As measured, C34H20F4O2 (P-1) has a volume of 10.09 Å³/atom (93 K, diffraction). C34H20F4O2 [P-1] was studied in PET-MAD-S 1.6+D3(BJ) (machine-learned potential), where its volume equals 10.0 Å³/atom.
SiClF3 [Cmc21] (at 4 GPa) was studied in LDA, where its volume equals 13.6 Å³/atom.
GaAl4AsSb4 [Imm2] (at 3 GPa) was studied in PET-OMAD-S+D3(BJ) (machine-learned potential), where its volume equals 25.6 Å³/atom.
Within r²SCAN+D3(BJ), Ta2Sn2S7Se [P3m1] (at 2 GPa) is found to have a volume of 20.5 Å³/atom.
Hf2Ir3Ni3 [Pmmm] (-0.75% biaxial strain in the (010) plane) was studied in r2SCAN, where its volume equals 14.0 Å³/atom.
Within r2SCAN, lead tin selenide (PbSn2Se3) [Immm] is found to have a volume of 28.0 Å³/atom.
Within r²SCAN+D3(BJ), C16H24F4CuN2 [C2] is found to have a volume of 8.5 Å³/atom.
Within r2SCAN, NpS [Fm-3m] is found to have a volume of 21.7 Å³/atom.
Within HSE06+D3, C6H10S2 [P21/c] is found to have a volume of 10.8 Å³/atom.
Within PBEsol, Rb2CoF4 [I4/mmm] (-1% uniaxial strain along [110]) is found to have a volume of 16.2 Å³/atom.
Within PBEsol, W2MoSiC4 [P3m1] (-2% biaxial strain in the (0001) plane) is found to have a volume of 11.6 Å³/atom.
Pb6SSe4Te [P3m1] (+1.2% biaxial strain in the (0001) plane) was studied in GFN1-xTB (tight binding), where its volume equals 26.4 Å³/atom.